Computed values

Calculations on tetragonal lead titanium oxide (under uniaxial strain of -0.8% in the [110] direction) with DFT-r2SCAN (remark: without LO-TO splitting) yield a highest phonon wavenumber at q = 0 (without LO–TO splitting) of 726 1/cm. Measurements on unstrained PbTiO3 (tetragonal perovskite, P4mm) find a highest zone-centre phonon of 626.8 cm⁻¹ (ceramic, 300 K, unpolarised Raman).

Calculations on Br2N2TiZr in Pmm2, No. 25 with PET-OMAD-S+D3(BJ) (machine-learned potential) (remark: without LO-TO splitting) yield a highest phonon wavenumber at q = 0 (without LO–TO splitting) of 682 1/cm.

Calculations on α-germanium monoselenide in Pnma, No. 62 (under biaxial strain of +2% in the (100) plane) with rVV10 (remark: without LO-TO splitting) yield a highest phonon wavenumber at q = 0 (without LO–TO splitting) of 213 1/cm. When unstrained GeSe (gamma, hexagonal layered, P63mc) is measured, the highest zone-centre phonon is 269 cm⁻¹ (Raman spectroscopy).

With DFT-PBEsol, we obtain for CdSr in Pm-3m, No. 221 (remark: without LO-TO splitting) a highest phonon wavenumber at q = 0 (without LO–TO splitting) of 106 1/cm.

With MACE-MPA-0 (machine-learned potential), we obtain for InSn in P6_3/mmc, No. 194 (remark: without LO-TO splitting) a highest phonon wavenumber at q = 0 (without LO–TO splitting) of 116 1/cm.

Calculations on GeMg4Si in R-3m, No. 166 ((0001)-plane biaxial strain: +1.6%, cell clamped out of plane) with PET-MAD-S 1.6 (machine-learned potential) (remark: without LO-TO splitting) yield a highest phonon wavenumber at q = 0 (without LO–TO splitting) of 289 1/cm.

Calculations on a 2D form of tantalum(IV) sulfide (under an in-plane biaxial strain of +2%) with DFT-PBE (remark: without LO-TO splitting) yield a highest phonon wavenumber at q = 0 (without LO–TO splitting) of 381 1/cm.

Calculations on NiAs-type CuSn in P6_3/mmc, No. 194 with DFT-PBE (remark: without LO-TO splitting) yield a highest phonon wavenumber at q = 0 (without LO–TO splitting) of 219 1/cm.

With PET-OMAD-S (machine-learned potential), we obtain for rock-salt tantalum monocarbide in Fm-3m, No. 225 (remark: without LO-TO splitting) a highest phonon wavenumber at q = 0 (without LO–TO splitting) of 565 1/cm.

With DFT-r2SCAN, we obtain for Cd4S3Te in P3m1 (-3.6% biaxial strain in the (0001) plane, other dimensions held) (remark: without LO-TO splitting) a highest phonon wavenumber at q = 0 (without LO–TO splitting) of 320 1/cm.

With PET-MAD-S 1.6+D3(BJ) (machine-learned potential), we obtain for Br4LaLi in R-3m, No. 166 (remark: without LO-TO splitting) a highest phonon wavenumber at q = 0 (without LO–TO splitting) of 173 1/cm.

With DFT-PBE, we obtain for AuInS2 in P3m1 (remark: without LO-TO splitting) a highest phonon wavenumber at q = 0 (without LO–TO splitting) of 275 1/cm.